{"compound": "(1 0 0)-oriented tetragonal RuCuAl4 surface", "space_group": "I422", "system": "5.9 Å thick film", "method": "DFT (PBEsol)", "surface energy per unit area [J m-2]": 1.86}
{"compound": "orthorhombic TaW2MoSe8", "space_group": "Pmm2", "method": "r2SCAN+rVV10", "lattice constant a [Å]": 3.348, "cell parameter along the b axis [Å]": 13.01, "c [Å]": 5.803}
{"compound": "monoclinic S", "space_group": "C2", "method": "MACE-MPA-0+D3(BJ) (machine-learned potential)", "remark": "doubtful: it relaxed to a cell whose proportions differ from the given one's by over 8%", "average volume per atom [Å3/atom]": 27.0, "experimental value": "S (Fddd): volume 25.76 Å³/atom (298 K, diffraction)"}
{"compound": "(10-11)-oriented rhombohedral Mo2N surface", "space_group": "R-3m", "system": "9.8 Å thick film", "method": "WC", "workfunction [eV]": 3.70, "experimental value": "Mo2N (phase not stated): work function 5.33 eV"}
{"compound": "orthorhombic Zr2TiWSi8", "space_group": "C222", "method": "DFT (PBE)", "average volume per atom [Å3/atom]": 15.2}
{"compound": "tetragonal HfGeO4", "space_group": "I4_1/a", "system": "point defect Sb_Ge, 1 of 4 replaced", "method": "DFT (PBEsol)", "total magnetization of the cell [μ_B]": 0.976, "largest local spin magnetic moment μ_spin [μ_B]": 0.248}
{"compound": "Pb3SSeTe", "space_group": "I4mm", "system": "(110) surface, 9.3 Å film", "method": "DFT (PBEsol)", "surface energy per unit area [J m-2]": 0.24}
{"compound": "trigonal AgInSe2", "space_group": "P3m1", "method": "PBE+D3(BJ)", "remark": "doubtful", "average electron speed at the Fermi level [10⁵ m/s]": 2.548}
{"compound": "hexagonal AgRu", "space_group": "P-6m2", "method": "DFT-LDA", "density of states within about 0.2 eV of the Fermi energy [states/eV per atom]": 1.374, "average electron speed at the Fermi level [10⁵ m/s]": 3.455}
{"compound": "ZrPt3Si4", "space_group": "Pm", "system": "Ge substituting for Si (site 3 of 4), 1 in 16", "method": "DFT (PBE)", "density of states within about 0.4 eV of the Fermi energy [states/eV per atom]": 0.478}
{"compound": "hexagonal SnC", "space_group": "P6_3mc", "system": "point defect V_Sn⁰ (site 2 of 2), 32-atom supercell", "method": "DFT (r2SCAN)", "total magnetization of the cell [μ_B]": 2.057, "largest local spin magnetic moment μ_spin [μ_B]": 0.401}
{"compound": "(11-20)-oriented hexagonal Hg surface", "space_group": "P6_3/mmc", "system": "16.2 Å thick film", "method": "PET-OMat-S (machine-learned potential)", "surface energy per unit area [J m-2]": 0.06}
{"compound": "Th2Al", "system": "film, in (101) orientation,, ~11 Å thick, outermost Th replaced by La", "method": "DFT (PBEsol)", "average distance from each atom to its closest neighbor [Å]": 3.033, "thickness d from the bottommost to the topmost atom [Å]": 9.930, "first-neighbor distance from a substitutional site to the film's host atoms [Å]": 3.123}
{"compound": "tetragonal AlAs", "space_group": "I-4m2", "system": "point defect Al_i⁰, -1% biaxial (001) strain, 32-atom supercell, Al-rich conditions", "method": "DFT (PBEsol)", "ΔE_f [eV]": 3.25}
{"compound": "(1 0 1)-oriented tetragonal ordered Mg2Si0.5Ge0.5 surface", "space_group": "P4/mmm", "system": "14.5 Å thick film", "method": "HSE03", "theoretical smallest valence-to-conduction band gap at the same k-point [eV]": 0.680}
{"compound": "monoclinic TiSiGe", "space_group": "P2/c", "method": "SevenNet-l3i5 (machine-learned potential)", "average volume per atom [Å3/atom]": 15.1}
{"compound": "(11-20)-oriented hexagonal ordered Hf0.5Zr0.5 surface", "space_group": "P-6m2", "system": "9.7 Å thick film", "method": "DFT-LDA", "remark": "doubtful: it includes the strain energy of another functional's geometry", "surface energy per unit area [J m-2]": 2.15}
{"compound": "Sn4Se7S", "space_group": "R3m", "method": "DFT (PBE)", "mass density [g cm⁻³]": 5.293, "average distance from each atom to its closest neighbor [Å]": 2.707, "lattice constant a [Å]": 7.744, "c [Å]": 19.20, "mean bond length at the S site for 3-fold coordination [Å]": 2.632, "mean bond length at the Se site for 3-fold coordination [Å]": 2.747}
{"compound": "ordered Hf0.5Ti0.5Si", "system": "film, in (010) orientation,, ca. 10 Å thick, in the ordered crystal's own setting, outermost Hf sites occupied by Zr", "method": "DFT (PBE)", "workfunction [eV]": 3.73}
{"compound": "(10-10)-oriented trigonal Cd5MgS5Se surface", "space_group": "P31m", "system": "18.6 Å thick film", "method": "DFT (r2SCAN)", "surface energy per unit area [J m-2]": 0.43}
{"compound": "rhombohedral CuCrS2", "space_group": "R3m", "method": "hybrid DFT (HSE06)", "largest local spin magnetic moment μ_spin [μ_B]": 3.115, "experimental value": "ordered moment 2.37 μB (for Cr, by neutron diffraction)"}
{"compound": "orthorhombic Pd2Si", "space_group": "Pnma", "method": "r2SCAN+rVV10", "density of states within about 0.4 eV of the Fermi energy [states/eV per atom]": 0.186}
{"compound": "monoclinic MoSTe", "space_group": "Cm", "system": "two-dimensional structure, number of layers: 3", "method": "HSE06@PBE", "remark": "doubtful", "electron affinity [eV]": 4.50}
{"compound": "zinc-blende ZnS", "space_group": "F-43m", "method": "PET-OMat-S+D3(BJ) (machine-learned potential)", "average volume per atom [Å3/atom]": 19.5, "experimental value": "volume 20.51 Å³/atom (diffraction)"}
{"compound": "(11-20)-oriented trigonal TiNbC surface", "space_group": "P3m1", "system": "6.2 Å thick film", "method": "SevenNet-l3i5 (machine-learned potential)", "surface energy per unit area [J m-2]": 2.44}
{"compound": "orthorhombic Mg3SeTe2", "space_group": "Imm2", "system": "point defect Al_Mg (next to 1 Se and 3 Te), 1 of 15 replaced", "method": "DFT (PBEsol)", "lattice constant a [Å]": 4.419, "cell parameter along the b axis [Å]": 13.33, "c [Å]": 6.233, "mean dopant–neighbour distance over the 4 closest atoms [Å]": 2.612, "volume change per atom [%]": -0.657}
{"compound": "ordered GaSe0.5S0.5", "system": "point defect Br_Se in a sheet, 1 of 8 replaced", "method": "DFT (PBE)", "thickness d from the bottommost to the topmost atom [Å]": 4.941}
{"compound": "tetragonal LaSiGeTaO8", "space_group": "I-4m2", "method": "DFT (PBE)", "E_form [eV atom⁻¹]": -2.54}
{"compound": "(0 0 1)-oriented orthorhombic RuAs surface", "space_group": "Pnma", "system": "12.7 Å thick film", "method": "DFT (r2SCAN)", "density of states within about 0.2 eV of the Fermi energy [states/eV per atom]": 0.675}
{"compound": "Pb2SeTe", "space_group": "R-3m", "system": "(11-20) surface, 9.0 Å film", "method": "HSEsol", "theoretical smallest valence-to-conduction band gap at the same k-point [eV]": 1.537, "experimental value": "bulk PbSe0.5Te0.5 (alloy, Fm-3m): band gap 0.3 eV (300 K, optical gap)"}
{"compound": "monoclinic Ga3Al2PSb4", "space_group": "Cm", "method": "PET-OMat-S (machine-learned potential)", "average volume per atom [Å3/atom]": 28.1}
{"compound": "(1 0 0)-oriented monoclinic TaNO surface", "space_group": "C2/m", "system": "18.6 Å thick film", "method": "PET-OMat-S (machine-learned potential)", "surface energy per unit area [J m-2]": 1.04}